Simulation summary

With PBE+D3(BJ), we obtain for trigonal selenium (remark: doubtful: it relaxed to a cell whose proportions differ from the given one's by over 8%) a calculated lowest direct band-gap energy E_dir of 0.504 eV. Experimentally, Se (P3121) has a smallest direct gap of 1.95 eV (at an unstated temperature).

With mBJ, we obtain for β-silicon nitride (ε_biax = +0.75% in the (0001) plane) a calculated lowest direct band-gap energy E_dir of 5.776 eV. When unstrained Si3N4 (cubic spinel, Fd-3m) is measured, the band gap is 4.8 eV (powder, soft X-ray absorption and emission spectroscopy).

With GFN1-xTB (tight binding), we obtain for TiSi5C6 in P3m1 (+1% uniaxial strain along [11-20]) a calculated lowest direct band-gap energy E_dir of 0.877 eV.

With HSE06@PBE, we obtain for trigonal MgGeO2 in P3m1, trigonal a calculated lowest direct band-gap energy E_dir of 2.854 eV.

With HSE06, we obtain for monoclinic Hf3SiO8 in C2/m, monoclinic a calculated lowest direct band-gap energy E_dir of 4.373 eV.

Calculations on trigonal SnPtS4 in P3m1, trigonal (uniaxially strained by -1.6% along [11-20]) with LDA (remark: doubtful: the k-points may have missed a band edge, or a crossing of bands) yield a calculated lowest direct band-gap energy E_dir of 1.347 eV.

Calculations on orthorhombic BaSrHfZrO6 in Pmmm, orthorhombic (in the BaCaHfZrO6 lattice) with optB88-vdW yield a calculated lowest direct band-gap energy E_dir of 3.478 eV.

With WC, we obtain for tetragonal strontium zirconate in P4/mbm, tetragonal a calculated lowest direct band-gap energy E_dir of 3.339 eV.

Calculations on cubic boron arsenide (applied [001]–[110] shear of +1.12%) with PBEsol yield a calculated lowest direct band-gap energy E_dir of 3.101 eV. As measured, unstrained BAs (F-43m) has a smallest direct gap of 4.12 eV (298 K, ellipsometry).

With PW91, we obtain for tetragonal magnesium fluoride a calculated lowest direct band-gap energy E_dir of 7.098 eV. Experiment gives it an optical gap of 11.8 eV (single crystal).

With GW (G0W0 from PBE), we obtain for orthorhombic Sc3GaN4 in Cmmm, orthorhombic a calculated lowest direct band-gap energy E_dir of 1.460 eV.

With HSE06@PBE, we obtain for trigonal MgI2O6 in P3, trigonal a calculated lowest direct band-gap energy E_dir of 4.831 eV.

With PBE, we obtain for tetragonal PbTi2SnO6 in P4/mmm, tetragonal (under an applied pressure of 3 GPa) a calculated lowest direct band-gap energy E_dir of 1.268 eV.

Calculations on tetragonal Mg3ZnO4 in P4/mmm, tetragonal with r²SCAN yield a calculated lowest direct band-gap energy E_dir of 4.405 eV.

Calculations on MgZnSe2 in R-3m with r²SCAN yield a calculated lowest direct band-gap energy E_dir of 1.168 eV.

With PBE, we obtain for orthorhombic SnSi3O8 in Pmm2, orthorhombic (uniaxially strained by +2% along [001]) a calculated lowest direct band-gap energy E_dir of 2.882 eV.

With PBE, we obtain for tetragonal Hf3TiO8 in I-42m, tetragonal a calculated lowest direct band-gap energy E_dir of 3.482 eV.

Calculations on a sheet of Al2SeS with PBE0@PBE yield a calculated lowest direct band-gap energy E_dir of 4.161 eV.

With HSE06@PBE, we obtain for tetragonal Hf3ZrO8 in P-4m2, tetragonal ((100)-plane biaxial strain: -1.5%, cell clamped out of plane) a calculated lowest direct band-gap energy E_dir of 6.337 eV.

With r²SCAN, we obtain for GaAl2As3 in I-4m2 a calculated lowest direct band-gap energy E_dir of 1.602 eV.

Calculations on tetragonal scandium tantalate in P-4m2, tetragonal (in the AlTaO4 lattice) with LDA yield a calculated lowest direct band-gap energy E_dir of 2.959 eV.

Calculations on trigonal GeBi4Te7 in P-3m1, trigonal (ε_biax = +1.5% in the (0001) plane) with HSE03 (remark: doubtful: the step to a band edge, which was taken from another method's bands, may not hold here) yield a calculated lowest direct band-gap energy E_dir of 0.540 eV. When unstrained GeBi4Te7 (P-3m1) is measured, the band gap is 0.21 eV (powder, temperature dependence of resistivity in the intrinsic region).

Calculations on hexagonal sodium phosphide with HSE06@PBE yield a calculated lowest direct band-gap energy E_dir of 1.153 eV.

With r²SCAN, we obtain for tetragonal BaO2 in I4/mmm a calculated lowest direct band-gap energy E_dir of 2.693 eV.

With HSEsol, we obtain for monoclinic Y3Sc2In3N8 in Cm, monoclinic a calculated lowest direct band-gap energy E_dir of 2.212 eV.

With PBE, we obtain for monoclinic Ge5SiN8 in Pm, monoclinic a calculated lowest direct band-gap energy E_dir of 2.156 eV.

With HSE06@PBE, we obtain for orthorhombic GaAl2P2Sb in Imm2, orthorhombic (in the GaAl2P2As lattice) a calculated lowest direct band-gap energy E_dir of 1.472 eV.

With LDA, we obtain for trigonal Ga4SeS3 in P3m1, trigonal (uniaxially strained by -1.2% along [1-100]) a calculated lowest direct band-gap energy E_dir of 1.275 eV.

With PBEsol, we obtain for orthorhombic La2YTaO7 in Cmmm, orthorhombic a calculated lowest direct band-gap energy E_dir of 3.275 eV.

With LDA (VWN), we obtain for orthorhombic SnSiO4 in Cmmm, orthorhombic (ε_biax = +2.4% in the (010) plane) a calculated lowest direct band-gap energy E_dir of 1.519 eV.

Calculations on tetragonal Pb2TiSnO6 in P4mm, tetragonal (under uniaxial strain of +2% in the [110] direction, other dimensions fixed) with LDA (remark: doubtful: it relaxed to a cell whose proportions differ from the given one's by over 8%) yield a calculated lowest direct band-gap energy E_dir of 2.213 eV.

With PBE0@PBE, we obtain for tetragonal HZO in P-4m2, tetragonal (ε_biax = +0.8% in the (110) plane) a calculated lowest direct band-gap energy E_dir of 7.063 eV.